Relaxed structures from a DFT study of In2O3 (Ia-3) with Y on 1.56% of the In sites (4.8×10²⁰ cm⁻³); periodic array of neutral dopants, site beside 6 O, at the undoped r2SCAN lattice

They can include metastable forms, forms that only their symmetry keeps from distorting, and reference structures, such as a clean host or a free molecule. Many lattices were held, and may come from another functional.

A doped cell (63 In, 96 O and 1 Y atoms), relaxed in r2SCAN on the undoped crystal's lattice:
160
Lattice="0 10.1568 10.1568 10.1568 0 10.1568 10.1568 10.1568 0" pbc="T T T"
Y 0 0 0
In 5.078 5.078 0
O 8.681 8.79 1.017
O 6.04 6.494 1.347
O 3.74 4.11 1.424
In 7.27 5.073 2.542
In 7.938 10.171 2.561
In 5.077 7.616 2.884
In 10.147 12.711 2.893
O 11.494 11.131 3.649
O 4.11 1.424 3.74
O 6.044 3.653 3.738
O 3.738 6.044 3.653
O 9.185 8.737 3.748
O 6.413 9.186 3.663
O 1.424 3.74 4.11
O 6.503 6.42 4.11
O 8.731 11.5 4.127
In 5.078 0 5.078
In 7.616 2.884 5.077
In 0 5.078 5.078
In 5.079 5.079 5.079
In 10.157 5.078 5.078
In 2.542 7.27 5.073
In 7.617 7.962 5.084
In 5.078 10.157 5.078
In 10.159 10.157 5.081
In 12.694 12.352 5.077
O 6.494 1.347 6.04
O 3.653 3.738 6.044
O 8.735 6.422 6.047
O 11.584 8.815 6.047
O 6.501 11.5 6.048
O 9.186 3.663 6.413
O 4.11 6.503 6.42
O 6.047 8.735 6.422
O 11.127 11.582 6.42
O 9.188 13.814 6.422
O 6.42 4.11 6.503
O 1.347 6.04 6.494
O 11.5 6.048 6.501
O 8.817 9.188 6.508
O 13.891 11.125 6.5
In 5.073 2.542 7.27
In 10.158 7.619 7.275
In 2.884 5.077 7.616
In 7.962 5.084 7.617
In 7.275 10.158 7.619
In 12.352 10.157 7.618
In 17.42 10.167 7.602
In 7.961 15.237 7.62
In 10.171 2.561 7.938
In 5.084 7.617 7.962
In 15.237 7.62 7.961
In 10.156 12.696 7.961
O 8.79 1.017 8.681
O 11.5 4.127 8.731
O 6.422 6.047 8.735
O 3.748 9.185 8.737
O 13.894 9.187 8.731
O 8.815 11.127 8.734
O 11.498 14.266 8.73
O 9.188 6.508 8.817
O 1.017 8.681 8.79
O 11.127 8.734 8.815
O 6.047 11.584 8.815
O 16.187 11.582 8.814
O 14.265 13.813 8.814
O 9.183 16.665 8.82
O 8.737 3.748 9.185
O 3.663 6.413 9.186
O 13.814 6.422 9.188
O 6.508 8.817 9.188
O 16.665 8.82 9.183
O 11.579 11.498 9.186
O 8.731 13.894 9.187
In 12.711 2.893 10.147
In 17.753 12.375 10.142
In 5.078 5.078 10.157
In 10.157 5.081 10.159
In 7.619 7.275 10.158
In 2.561 7.938 10.171
In 12.696 7.961 10.156
In 5.081 10.159 10.157
In 10.157 10.157 10.157
In 15.232 10.155 10.156
In 7.618 12.352 10.157
In 12.695 13.039 10.155
In 10.156 15.232 10.155
In 7.602 17.42 10.167
O 11.582 6.42 11.127
O 8.734 8.815 11.127
O 3.649 11.494 11.131
O 13.806 11.497 11.125
O 6.5 13.891 11.125
O 16.651 13.9 11.127
O 11.576 16.565 11.128
O 11.131 3.649 11.494
O 6.048 6.501 11.5
O 4.127 8.731 11.5
O 14.266 8.73 11.498
O 9.186 11.579 11.498
O 19.296 11.633 11.524
O 11.125 13.806 11.497
O 8.815 6.047 11.584
O 11.498 9.186 11.579
O 6.42 11.127 11.582
O 16.565 11.128 11.576
O 13.892 14.266 11.579
O 8.814 16.187 11.582
O 11.524 19.296 11.633
In 10.157 7.618 12.352
In 5.077 12.694 12.352
In 15.23 12.696 12.352
In 10.142 17.753 12.375
In 12.352 5.077 12.694
In 2.893 10.147 12.711
In 7.961 10.156 12.696
In 13.039 10.155 12.695
In 12.352 15.23 12.696
In 17.429 15.236 12.697
In 10.155 12.695 13.039
In 15.241 17.772 13.043
O 6.422 9.188 13.814
O 11.497 11.125 13.806
O 8.814 14.265 13.813
O 18.967 14.273 13.819
O 13.893 16.203 13.811
O 11.125 6.5 13.891
O 9.187 8.731 13.894
O 14.266 11.579 13.892
O 16.203 13.811 13.893
O 11.127 16.651 13.9
O 13.813 8.814 14.265
O 8.73 11.498 14.266
O 11.579 13.892 14.266
O 16.661 16.576 14.27
O 13.819 18.967 14.273
In 7.62 7.961 15.237
In 10.155 10.156 15.232
In 12.696 12.352 15.23
In 17.772 13.043 15.241
In 15.234 15.234 15.234
In 12.697 17.429 15.236
O 11.582 8.814 16.187
O 13.811 13.893 16.203
O 18.89 16.574 16.203
O 11.128 11.576 16.565
O 14.27 16.661 16.576
O 16.203 18.89 16.574
O 8.82 9.183 16.665
O 13.9 11.127 16.651
O 16.576 14.27 16.661
In 10.167 7.602 17.42
In 15.236 12.697 17.429
In 12.375 10.142 17.753
In 13.043 15.241 17.772
O 16.574 16.203 18.89
O 14.273 13.819 18.967
O 11.633 11.524 19.296
